First-principles data

LiZnP (space group F-43m), -1.5% uniaxial strain along [001], other dimensions held by LDA → calculated smallest direct gap 1.797 eV
ordered Mg0.5Zn0.5O (space group P-4m2) by LDA → calculated smallest direct gap 1.960 eV [experimental value: Mg0.5Zn0.5O (alloy, P63mc): band gap = 4.5 eV (film)]
c-BP, uniaxial [111] strain of +2.4% by PBEsol → calculated smallest direct gap 2.956 eV [experimental value: BP (F-43m): smallest direct gap = 4.25 eV (film, photo- and electroreflectance)]
BN (space group F-43m), -1% biaxial strain in the (001) plane by HSE06@PBE → calculated smallest direct gap 10.60 eV [experimental value: BN (hexagonal (h-BN), P63/mmc): smallest direct gap = 6.45 eV (film, doped, 300 K, photocurrent excitation spectroscopy)]
PtS (space group P42/mmc), at 10 GPa by PBEsol → calculated smallest direct gap 0.648 eV [experimental value: PtS (P42/mmc) at ambient pressure: optical gap = 0.8 eV (298 K)]
zinc-blende GaAs (space group F-43m), -1% uniaxial strain along [110] by PBEsol → calculated smallest direct gap 0.393 eV [experimental value: unstrained GaAs (zincblende, F-43m): band gap = 1.42 eV (300 K, spectroscopic ellipsometry)]
sulvanite-type Cu3VSe4 by r2SCAN → calculated smallest direct gap 1.340 eV
cubic NaCaF3 by r2SCAN → calculated smallest direct gap 6.048 eV